compound	space group	measured	functional	volume [Å³ per atom]
intermetallic MnPd2Pt2	C2/m	-	r2SCAN	15.0
Ba3RhAs3 (barium rhodium arsenide)	P63/mmc	-	r2SCAN	35.4
BiSbCl8	Pnma	-	r2SCAN	32.2
Ni2CdPb	Fm-3m	-	r²SCAN+rVV10	15.6
Na2ZnOF2	Cmc21	-	r2SCAN	14.7
W2SiO6	Fddd	-	r2SCAN	9.7
NaBaBO3	C2/m	volume 13.51 Å³/atom (diffraction)	r2SCAN	13.5
FeHf2ZrN5	P63/mmc	-	r2SCAN	12.2
Ga2SiS5	P2	-	r²SCAN+rVV10	21.1
VSe5	Cmcm	-	r²SCAN+rVV10	23.9
ZrRuB2 (zirconium ruthenium boride)	Pnma	-	r2SCAN	11.4
YCrNbO6 (yttrium chromium niobium oxide)	Pc	-	r²SCAN+U	11.5
Fe3SnSi (iron tin silicide)	P4/nmm	-	r2SCAN	14.6
Y2RuO5 (yttrium ruthenium oxide)	P63/mmc	-	r2SCAN	13.4
PtSbPS4	C2/m	-	r²SCAN+rVV10	23.1
TiAg5Hg	P4/mmm	-	r2SCAN	19.7
Zr	Fm-3m	Zr (Im-3m): volume 23.72 Å³/atom (diffraction)	r2SCAN	23.3
Sr3LaScN4	Cm	-	r2SCAN	19.4
WRh3As5	Pnma	-	r²SCAN+rVV10	16.4
CsCuPo3Se	P212121	-	r²SCAN+rVV10	34.4
AgTiNbO5 (silver titanium niobium oxide)	C2/m	-	r2SCAN	14.0
NaLiMg2P2	F-43m	-	r²SCANh	19.5
CuNi9O10	P-1	-	HSE06	9.1
AlC3N5	Pmmn	-	r²SCAN+rVV10	9.5